{"compound": "yttrium gallium oxide YGaO3", "space_group": "R3c", "method": "DFT (PBEsol)", "ε(0)": 18.2}
{"compound": "LiAg3Ge2O6", "space_group": "P21", "method": "PBEsol+D3(BJ)", "remark": "doubtful: it includes the strain energy of another functional's geometry", "E_form [eV atom⁻¹]": -1.08}
{"compound": "SiGe9", "space_group": "Cm", "method": "r2SCAN meta-GGA", "remark": "doubtful", "electron effective mass [m0]": 0.12}
{"compound": "Cs2AgBiBr6", "space_group": "Fm-3m", "measured": "highest zone-centre phonon = 175 cm⁻¹ (single crystal, Raman spectroscopy at 532 nm)", "method": "DFT (PBEsol)", "remark": "without LO-TO splitting", "highest Γ-point phonon frequency [cm⁻¹]": 175}
{"compound": "calcium magnesium sulfide CaMg2S3", "space_group": "Immm", "method": "SCAN+rVV10", "electron effective mass [m0]": 0.45}
{"compound": "Pb2WO5", "space_group": "C2/c", "method": "r2SCAN meta-GGA", "electron effective mass [m0]": 0.64}
{"compound": "Na2Hg2TeSe", "space_group": "C2/m", "method": "r2SCAN+SOC", "E_form [eV atom⁻¹]": -0.66}
{"compound": "intermetallic InAlBi2", "space_group": "P-4m2", "method": "PET-OMAD-S (machine-learned potential)", "lowest optical-branch frequency at the BZ center (negative for an imaginary mode) [cm⁻¹]": 28.72}
{"compound": "Cs2TeCl4I2", "space_group": "I4/mmm", "method": "PBEsol+D3", "electron effective mass [m0]": 0.25}
{"compound": "Nb4ZnGeC2", "space_group": "P-6m2", "method": "DFT-LDA", "remark": "doubtful: it includes the strain energy of another functional's geometry", "E_form [eV atom⁻¹]": -0.51}
{"compound": "cobalt germanide Co3Ge", "space_group": "Pm-3m", "method": "HLE17", "electronic density of states near the Fermi level (within about 0.2 eV) [states/eV per atom]": 1.253, "average Fermi velocity [10⁵ m/s]": 2.476, "spin polarization near the Fermi level [%]": -67.75, "largest atomic spin magnetic moment [μ_B]": 1.624}
{"compound": "intermetallic CaMgAgY", "space_group": "F-43m", "method": "HSE06 hybrid DFT", "lowest optical-branch frequency at the BZ center (negative for an imaginary mode) [cm⁻¹]": 69.76}
{"compound": "intermetallic Zr6NiIn2", "space_group": "P-62m", "method": "SevenNet-l3i5 (machine-learned potential)", "V/N [Å³ per atom]": 21.8}
{"compound": "CdZn3STe3", "space_group": "R3m", "method": "DFT (PBEsol)", "direction-averaged hole mass mh (harmonic mean) [m0]": 0.194, "VRH shear modulus G [GPa]": 22.14, "Young's modulus E in the Hill approximation [GPa]": 58.30, "c11 [GPa]": 85.85, "c12 [GPa]": 36.03}
{"compound": "rubidium fluoride RbF2", "space_group": "I4/mmm", "system": "+1% uniaxial strain along [100]", "method": "HSE06 hybrid DFT", "calculated energy gap [eV]": 0.00}
{"compound": "Al6P2As3Sb", "space_group": "P-4m2", "method": "DFT (PBEsol)", "lowest optical-branch frequency at the BZ center (negative for an imaginary mode) [cm⁻¹]": 54.47}